Computed values

According to r²SCAN, nonpolar layered hexagonal GaN with its layers held flat and magnesium substituting for 8.33% of the cations and oxygen for 8.33% of the anions (stress-free, one quasi-random Ga44Mg4N44O4 cell) (remark: not checked against measurements) has a unit-cell edge length a of 3.322 Å and a lattice parameter c of 4.685 Å.
According to LDA, wurtzite ZnO with Li on 4.17% of the cation sites and In on 4.17% of the cation sites (stress-free, one quasi-random Zn44Li2In2O48 cell) (remark: not checked against measurements) has a unit-cell edge length a of 3.198 Å and a lattice parameter c of 5.154 Å.
At the LDA level, AlN (wurtzite), B content 4.17% of cation sites (stress-free, one quasi-random Al46B2N48 cell) (remark: not checked against measurements) shows a unit-cell edge length a of 3.067 Å and a lattice parameter c of 4.911 Å.
According to r²SCAN+rVV10, polar Pca2₁ Hf$_{0.5}$Zr$_{0.5}$O$_{2}$ containing Ga on 12.5% of cation sites together with compensating O-site vacancies on 3.12% of O sites (stress-free, one quasi-random Hf14Zr14Ga4O62 cell) (remark: not checked against measurements) has a unit-cell edge length a of 5.251 Å, a b-axis lattice parameter of 5.015 Å and a lattice parameter c of 5.060 Å.
According to r²SCAN+rVV10, wurtzite AlN with 50% Sc on the cation sublattice, the Sc atoms occupying only every other basal plane (stress-free, Al24Sc24N48 cell) has a unit-cell edge length a of 3.321 Å and a lattice parameter c of 5.147 Å.
At the LDA level, perovskite SrTiO3 with 4 Ca for Sr in 8 formula units (one quasi-random cell, (001) film at -1% biaxial strain, space group Pm, pseudocubic axes a ≤ b) (remark: not checked against measurements; for one orientation of the dopants) shows a unit-cell edge length a of 3.784 Å, a unit cell parameter b of 3.784 Å, a c of 3.844 Å and a volume per f.u. of 55.05 Å³.
According to LDA, polar Pca2₁ HfO$_{2}$ containing Er on 6.25% of cation sites together with compensating O-site vacancies on 1.56% of O sites ((001) film at -2% biaxial strain, one quasi-random Hf30Er2O63 cell) (remark: not checked against measurements) has a unit-cell edge length a of 5.089 Å, a b-axis lattice parameter of 4.891 Å and a lattice parameter c of 5.098 Å.
At the GGA-PBEsol level, SrTiO$_{3}$ with the perovskite structure ((110) film clamped to the lattice of SrRuO3, space group Cc, pseudocubic axes a ≤ b) (remark: not checked against measurements) shows a unit-cell edge length a of 3.893 Å, a unit cell parameter b of 3.893 Å, a c of 3.900 Å, a volume per f.u. of 59.11 Å³, an average inter-octahedral bond angle at the shared anions of 170.2 ° and a maximum deviation of the cell angles from 90° of 0.2 °.
At the LDA level, rutile TiO2 with 2 Al for Ti and 1 O vacancy in 16 formula units (lowest arrangement found, (110) film clamped to the lattice of RuO2, space group Cm, the ideal rutile cell's axes a ≤ b) (remark: not checked against measurements; the rutile cell can't hold a distortion that may lower it; for one orientation of the dopants) shows a unit-cell edge length a of 4.443 Å, a unit cell parameter b of 4.443 Å, a c of 3.077 Å, a volume per f.u. of 30.36 Å³ and a maximum deviation of the cell angles from 90° of 1.4 °.
According to r²SCAN, orthorhombic Tl$_{3}$Ca$_{7}$N$_{2}$ (Cmmm) (axes c < a < b) has a lattice parameter along the a axis of 4.916 Å, a unit-cell parameter b of 24.711 Å and a c of 4.836 Å. In the lab, Tl3Ca7N2 (Cmmm) shows a = 4.9, b = 24.76, c = 4.88 Å (diffraction, on the paper's own axes).
According to r²SCAN+rVV10, sphalerite-structure AlN:(Zn,Ta) with 33.3 at.% Zn and 16.7 at.% Ta relative to all cations (stress-free, one quasi-random Al24Zn16Ta8N48 cell) (remark: not checked against measurements) has a unit-cell edge length a of 4.513 Å.
According to r²SCAN+rVV10, wurtzite AlN with Y on 8.33% of the cation sites ((0001) film at +1% biaxial strain, one quasi-random Al44Y4N48 cell) (remark: not checked against measurements) has a unit-cell edge length a of 3.198 Å and a lattice parameter c of 4.984 Å.